Calculated properties

formula, symmetry, case, method, remark, volume [Å³ per atom], lab value
AgCuS, Cmcm, P = 15 GPa, DFT-LDA, -, 13.3, AgCuS (Cmcm) at ambient pressure: volume = 18.00 Å³/atom (diffraction)
ErFe5Al7, Imm2, -, DFT (PBE), -, 14.3, -
hexagonal Pt2Si, -, +1.2% [0001] uniaxial strain, r2SCAN+rVV10, -, 14.5, unstrained Pt2Si (I4/mmm): volume = 15.49 Å³/atom (diffraction)
ordered Zr0.25Ti0.75S2, C222, -, DFT (r2SCAN), -, 21.1, -
Au2CuSn3, C2/m, -2.4% biaxial strain in the (100) plane, PET-MAD-S 1.6 (machine-learned potential), -, 21.0, -
WAsBi, Pmn2_1, -, PET-OMAD-S (machine-learned potential), -, 21.6, -
La2FeCoO6, P-1, -, DFT (PBEsol), -, 11.2, -
ordered W0.5Mo0.5Te2, Pm, under biaxial strain of -1% in the (001) plane, PBE+D3(BJ), -, 24.4, -
YFe2Si2, I4/mmm, under biaxial strain of -1% in the (001) plane, PET-OMat-S (machine-learned potential), -, 14.8, -
CuAl3, R-3m, under biaxial strain of +1.5% in the (11-20) plane, DFT (PBE), -, 15.4, -
ordered Ta0.25Nb0.75Co2, R3m, under biaxial strain of -1% in the (0001) plane, DFT (PBE), -, 12.5, -
tetragonal SrSi2, -, -2.4% [001] uniaxial strain, DFT (PBEsol), -, 21.8, unstrained SrSi2 (I41/amd): volume = 22.63 Å³/atom (diffraction)
ordered Mg0.75Zn0.25S, Pm-3m, under biaxial strain of -0.75% in the (001) plane, RPBE, -, 17.9, -
HfMoWTiO8, Pm, -, PET-OMat-S (machine-learned potential), -, 12.2, -
CoBC, P-6m2, -, SevenNet-l3i5 (machine-learned potential), doubtful: it relaxed to a cell whose proportions differ from the given one's by over 8%, 7.0, -
ZnSnO3, C2/m, +1% [010] uniaxial strain, rigid-ion Morse (force field), -, 12.2, -